{"formula": "KBiHf2O6", "sg": "Pmm2", "xc": "DFT-PBE", "enthalpy of formation [eV atom⁻¹]": -2.70}
{"formula": "WCu2S2Se2", "sg": "Fmm2", "case": "uniaxial strain ε = +1.6% along [010]", "xc": "PBE0", "computed band-gap energy [eV]": 2.60}
{"formula": "FeB-type titanium monosilicide", "xc": "optB88-vdW", "density of states N(E) averaged over approximately E_F ± 0.2 eV [states/eV per atom]": 0.318}
{"formula": "PtCuAl", "sg": "F-43m", "xc": "PW91", "density of states N(E) averaged over approximately E_F ± 0.2 eV [states/eV per atom]": 0.365, "Fermi-surface average of v_F [10⁵ m/s]": 8.456}
{"formula": "Bi2TaSbO10", "sg": "P4mm", "case": "3 GPa", "xc": "WC", "density of states N(E) averaged over approximately E_F ± 0.4 eV [states/eV per atom]": 0.288}
{"formula": "tantalum nitride", "sg": "P63/mmc", "case": "in the HfN lattice", "xc": "DFT (LDA)", "remark": "doubtful", "Fermi-surface average of v_F [10⁵ m/s]": 5.431}
{"formula": "GaInScN3", "sg": "P-3m1", "xc": "DFT-HSE06", "computed band-gap energy [eV]": 2.09}
{"formula": "SnNi4Hf", "sg": "F-43m", "xc": "PET-OMat-S (machine-learned potential)", "remark": "without LO-TO splitting", "maximum zone-center phonon frequency (no LO-TO splitting) [cm⁻¹]": 350}
{"formula": "NbW2MoSe8", "sg": "Pmm2", "case": "+3% uniaxial strain along [001]", "xc": "PBE+D3(BJ)", "atomic volume [A^3/atom]": 20.5}
{"formula": "barium zinc oxysulfide", "sg": "Cmcm", "case": "uniaxial strain ε = -3% along [100]", "xc": "DFT-PBEsol", "atomic volume [A^3/atom]": 18.8, "lab value": "unstrained BaZnOS (Cmcm): volume 19.47 Å³/atom (240 K, diffraction)"}
{"formula": "AlInNSb", "sg": "P3m1", "case": "uniaxial strain ε = -2% along [0001]", "xc": "r2SCAN+SOC", "remark": "doubtful", "strain energy [meV atom⁻¹]": 3.650}
{"formula": "LaYO3", "sg": "P-3m1", "xc": "DFT-PBE", "atomic volume [A^3/atom]": 15.2}
{"formula": "Sr2OSe", "sg": "R-3m", "xc": "DFT (LDA)", "hole conductivity effective mass (directional harmonic mean) [mₑ]": 0.497}
{"formula": "wurtzite gallium antimonide", "sg": "P63mc", "case": "uniaxial ε_[11-20] = +2.4%, ε_⊥ = 0", "xc": "SevenNet-l3i5 (machine-learned potential)", "strain energy [meV atom⁻¹]": 2.729, "uniaxial normal stress (compression negative) [GPa]": 1.227}
{"formula": "potassium fluoride", "sg": "Fm-3m", "case": "uniaxial strain ε = +0.5% along [111]", "xc": "GW (G0W0 from LDA)", "computed band-gap energy [eV]": 10.17, "lab value": "unstrained KF (Fm-3m): band gap 10.8 eV"}
{"formula": "magnesium sulfide", "sg": "P63mc", "xc": "PBEsol+D3", "atomic volume [A^3/atom]": 22.5, "lab value": "MgS (Fm-3m): volume 17.61 Å³/atom (diffraction)"}
{"formula": "yttrium orthoaluminate", "sg": "R-3c", "xc": "PET-OMat-S (machine-learned potential)", "minimum optical phonon frequency ω_min at the Γ point (imaginary modes negative) [cm⁻¹]": 35.82}
{"formula": "bismuth oxyselenide", "sg": "I4/mmm", "case": "uniaxial strain ε = -3% along [001]", "xc": "DFT-PBEsol", "remark": "without LO-TO splitting", "maximum zone-center phonon frequency (no LO-TO splitting) [cm⁻¹]": 431}
{"formula": "PdCo2Fe3", "sg": "P-3m1", "xc": "MACE-MPA-0 (machine-learned potential)", "C44 [GPa]": 61.55}
{"formula": "NbHf2VC4", "sg": "Pmmm", "case": "(001) in-plane biaxial strain of -1%", "xc": "MACE-MPA-0 (machine-learned potential)", "strain energy [meV atom⁻¹]": 4.175, "average of the two in-plane principal stresses (tension taken as positive) [GPa]": -5.926}
{"formula": "BiLi3Se3", "sg": "R3c", "xc": "PET-MAD-S 1.6+D3(BJ) (machine-learned potential)", "enthalpy of formation [eV atom⁻¹]": -1.05}
{"formula": "alpha-quartz SiO2", "sg": "P3121", "xc": "AM05", "enthalpy of formation [eV atom⁻¹]": -2.77, "lab value": "formation enthalpy -910.6 kJ/mol (low-quartz, 298 K)"}
{"formula": "SnSiO4", "sg": "Cmmm", "case": "(010) in-plane biaxial strain of +1.2%", "xc": "MACE-MPA-0 (machine-learned potential)", "minimum optical phonon frequency ω_min at the Γ point (imaginary modes negative) [cm⁻¹]": 160.5}
{"formula": "Zn5MnO6", "sg": "Cm", "xc": "rigid-ion Morse (force field)", "remark": "not the ground state", "bulk modulus K [GPa]": 137}
{"formula": "Li4Cl3Br", "sg": "Cmmm", "xc": "PET-OMAD-S (machine-learned potential)", "remark": "without LO-TO splitting", "maximum zone-center phonon frequency (no LO-TO splitting) [cm⁻¹]": 410}
{"formula": "Zr2C", "sg": "R-3m", "xc": "PET-OMat-S (machine-learned potential)", "remark": "without LO-TO splitting", "maximum zone-center phonon frequency (no LO-TO splitting) [cm⁻¹]": 550}
{"formula": "TiHgNSb", "sg": "P3m1", "case": "2 GPa", "xc": "DFT-PBE", "remark": "doubtful", "density of states N(E) averaged over approximately E_F ± 0.2 eV [states/eV per atom]": 0.133}
{"formula": "SiGe", "sg": "R-3m", "case": "(0001) in-plane biaxial strain of +1.5%", "xc": "DFT-PBE", "remark": "doubtful: the gap is so narrow that the bands may be inverted", "hole conductivity effective mass (directional harmonic mean) [mₑ]": 0.094}
{"formula": "ZnMnNa2As2", "sg": "P-4m2", "xc": "DFT-PBE", "hole conductivity effective mass (directional harmonic mean) [mₑ]": 0.305, "maximum local spin moment [μB]": 3.750}
{"formula": "Hf2CaBaO6", "sg": "P4/mmm", "xc": "HSE03", "computed band-gap energy [eV]": 5.01}
{"formula": "SnSb2Se2Te2", "case": "2D form, uniaxially strained by +1.6% along a shortest lattice vector", "xc": "DFT (LDA)", "remark": "doubtful: the gap is so narrow that the bands may be crossed or inverted", "computed smallest direct gap [eV]": 0.412}
{"formula": "FePSe3", "sg": "R-3", "case": "(0001) in-plane biaxial strain of -2.4%", "xc": "r2SCAN+rVV10", "remark": "doubtful", "computed band-gap energy [eV]": 0.39, "lab value": "unstrained FePSe3 (rhombohedral, R-3): optical gap 1.3 eV"}